Calculated properties

PET-OMat-S (machine-learned potential) run on hexagonal indium vanadium carbide (InVC2) [P6_3mc] (remark: without LO-TO splitting) finished: ω_max(Γ) = 872 1/cm
mBJ run on monoclinic ordered GaAl0.5In0.5O3 [Cm] finished: hole conductivity effective mass (directional harmonic mean) = 4.259 m0
r²SCAN+D3(BJ)-ATM run on monoclinic ordered SnS1.25Se0.5Te0.25 [Cm], neutral v_S (site 3 of 4), 24-atom cell, from the pure elements (remark: doubtful: it includes the strain energy of another functional's geometry) finished: defect formation enthalpy ΔHf = 1.6 eV
LAK run on rhombohedral ordered Cd0.5Hg0.5Te [R3m], (11-20) surface plane, 6.9 Å film (remark: doubtful: it includes the strain energy of another functional's geometry) finished: specific surface energy = 0.2 J/m^2
GGA-PBE run on AlB3As4 [P-43m] (remark: doubtful) finished: mean clamped-ion dielectric constant = 11.02, n_avg (long-wavelength limit, mean over directions) = 3.319
GGA-PBEsol run on Y2O2Te [I4/mmm], (100) surface, 9.7 Å film finished: calculated energy band gap = 0.0 eV
r²SCAN run on orthorhombic ordered AlP0.2As0.6Sb0.2 [Imm2], (010) surface plane, 8.2 Å film finished: valence band maximum below the vacuum level = 5.2 eV
BLYP run on L21 Co2CrSi, (110) surface plane, 6.0 Å film finished: calculated energy band gap = 0.0 eV
Stillinger-Weber (force field) run on Cd5S3SeTe [R3m] finished: arithmetic mean of the Voigt and Reuss shear moduli = 32.37 GPa, isotropic Young's modulus in the Voigt–Reuss–Hill (VRH) scheme = 81.27 GPa, elastic constant C11 = 99.91 GPa, elastic constant C12 = 33.69 GPa, elastic constant C13 = 31.11 GPa, elastic constant C33 = 106.3 GPa
GGA-PBEsol run on monoclinic PbGeSi [C2] finished: average DOS within approximately ±0.4 eV of the Fermi level = 0.303 states/eV per atom
WC run on rhombohedral silicon(IV) oxide [R32], (10-10) surface plane, 4.6 Å film finished: EA = 2.9 eV [expt.: SiO2 (phase not stated): electron affinity = 0.9 eV]
WC run on rhombohedral GeCrTe3 [R-3], 2D slab, 2 layers finished: EA = 4.5 eV
r²SCAN+rVV10 run on orthorhombic aluminum gallium nitride (AlGa2N3) [Fmm2], 2D slab, 3 layers finished: EA = 3.2 eV
GGA-PBEsol run on CdO [F-43m], (110) surface, 7.2 Å film finished: EA = 5.2 eV
DFT-LDA run on 3R-tungsten(IV) sulfide [R3m], 2D slab, 4 layers (remark: doubtful) finished: EA = 3.8 eV
HSE06@PBE run on cubic aluminium nitride [F-43m], (110) surface plane, 9.3 Å film finished: calculated smallest direct gap = 4.209 eV [expt.: AlN (F-43m): smallest direct gap = 5.93 eV (film, spectroscopic ellipsometry)]